Hf4Al3 [P6/mmm] | HSE06 | calculated VBM–CBM gap 0.00 eV
Cu2GeTe3 [Imm2], -0.75% uniaxial strain along [001] | r2SCAN+SOC | calculated VBM–CBM gap 0.00 eV
MnSc2S2Se2 [P1] | HSE06 | calculated VBM–CBM gap 2.78 eV
ZnLa2 [Cmcm] | HSEsol | calculated VBM–CBM gap 0.00 eV
SnSiGe2 [R3m], -3% biaxial strain in the (0001) plane | r²SCAN | calculated VBM–CBM gap 0.00 eV
ordered AlAs0.5Sb0.5 [C222] | optB88-vdW | calculated VBM–CBM gap 1.15 eV
wurtzite GaN [P63mc], +4.5% shear strain between [0001] and [1-100] | r²SCAN | calculated VBM–CBM gap 2.18 eV [experiment: unstrained GaN (2H, P63mc): band gap 3.4 eV]
CsHSe [R3m] | r2SCANh | calculated VBM–CBM gap 3.79 eV
AlP [P4_2/mnm] | HSEsol | calculated VBM–CBM gap 2.43 eV [experiment: AlP (F-43m): band gap 2.42 eV (298 K)]
MgV2Rh3 [P4/mmm], same cell size and shape as MgTi2Rh3 | HISS | calculated VBM–CBM gap 0.00 eV
KB2NbO6 [R-3] | DD-r2SCANH | calculated VBM–CBM gap 5.83 eV
InPS4 [I-4], under uniaxial strain of +1% in the [001] direction | DD-RSH-CAM | calculated VBM–CBM gap 4.00 eV [experiment: unstrained InPS4 (I-4): band gap 3.44 eV]